DFT results

Q: What does r2SCAN give for Ti3MoCo2 (Fmm2)?
A: The average DOS within approximately ±0.2 eV of the Fermi level is 1.215 states/eV per atom, the intraband plasma frequency ωp (isotropic average) is 2.259 eV and the ρ0λ averaged over transport directions is 16.03 10⁻¹⁶ Ω m².

Task: estimate the PBEsol result for the calcium yttrium cobalt germanide CaYCo2Ge2 (#12).
Answer: average DOS within approximately ±0.4 eV of the Fermi level 0.820 states/eV per atom

Task: estimate the PBEsol0 result for La4 O4 Se3 (#38).
Answer: volume 20.5 Å³/atom
Measurements on it find a volume of 21.02 Å³/atom (298 K, diffraction).

Q: What does RPA@r2SCAN give for AlSe (C2/m)?
A: The formation energy is -0.88 eV/atom.

Task: estimate the HISS result for BeSe (P4/nmm) (+1% uniaxial strain along [100], other dimensions held).
Answer: calculated bandgap energy 3.91 eV
In the lab, unstrained BeSe (F-43m) shows a band gap of 4.2 eV.

Q: What does PBEsol give for Ba1 Ni1 O6 Rh1 Sr1 (#216)?
A: The calculated bandgap energy is 0.00 eV.

Q: What does vdW-DF2 give for CdInAsS (R3m)?
A: The formation energy is -0.48 eV/atom.

Q: What does rev-vdW-DF2 give for WPtAg (P4/nmm) (remark: doubtful: it includes the strain energy of another functional's geometry)?
A: The formation energy is -0.12 eV/atom.

Q: What does vdW-DF-cx give for intermetallic LaTi2PdIr (#107)?
A: The volume is 20.0 Å³/atom.

Q: What does optB88-vdW give for Ge1 I6 Sr2 (#166) (remark: without LO-TO splitting)?
A: The ω_max(Γ) is 178 cm⁻¹.

Q: What does PBEsol give for the lithium hafnium nitride LiHf2N3 (#164)?
A: The lowest ω_opt(Γ) (< 0 if imaginary) is 74.13 cm⁻¹, the ε∞ (isotropic average) is 8.025, the static refractive index n(0) averaged over directions is 2.833 and the optical birefringence (extraordinary minus ordinary) is -0.631.

Q: What does r2SCAN give for intermetallic Sc2Pt3Zn (#164)?
A: The theoretical density is 12.40 g cm⁻³, the mean nearest-neighbor separation is 2.732 Å, the lattice parameter along the a axis is 4.553 Å, the c-axis lattice parameter is 5.523 Å and the average distance from the Pt site to its 8 nearest neighbors is 2.783 Å.

Task: estimate the LDA result for intermetallic Hf3PdAg2 (#123).
Answer: average DOS within approximately ±0.2 eV of the Fermi level 1.123 states/eV per atom

Q: What does r2SCAN-L give for trinickel silicide (Ni3Si) (#194)?
A: The volume is 10.6 Å³/atom.

Q: What does PBEsol give for PrCoSi (P4/nmm)?
A: The formation energy is -0.72 eV/atom.

Q: What does PET-OMat-S (machine-learned potential) give for cobalt disilicide (CoSi2) (#140)?
A: The lowest ω_opt(Γ) (< 0 if imaginary) is 180.2 cm⁻¹.

Q: What does r2SCAN give for intermetallic Mo4W3Al (#47) (on the lattice of Ta4W3Al)?
A: The calculated bandgap energy is 0.00 eV.

Task: estimate the BEEF-vdW result for TiNi6In (P4/mmm) (on the lattice of VNi6In).
Answer: average DOS within approximately ±0.2 eV of the Fermi level 0.840 states/eV per atom

Task: estimate the AM05 result for Al1 O1 S3 W1 (#2).
Answer: volume 17.3 Å³/atom

Q: What does PET-OMAD-S (machine-learned potential) give for the scandium gallium aluminum nitride ScGa6AlN8 (#111) (remark: without LO-TO splitting)?
A: The ω_max(Γ) is 732 cm⁻¹.

Q: What does HSE06 give for Cs1 Li2 Rb1 Se4 Ti1 (#3)?
A: The formation energy is -1.43 eV/atom.

Task: estimate the r2SCAN result for Ge1 Li2 Mg1 Te4 (#82) (-1% biaxial strain in the (001) plane).
Answer: static dielectric constant ε0 8.2

Q: What does PBEsol give for C3 Si2 Ti1 (#156) (remark: doubtful)?
A: The ε∞ (isotropic average) is 11.44 and the static refractive index n(0) averaged over directions is 3.383.

Task: estimate the PET-OMat-S (machine-learned potential) result for delta-AuSn (#194) (-2.4% biaxial strain in the (0001) plane) (remark: without LO-TO splitting).
Answer: ω_max(Γ) 139 cm⁻¹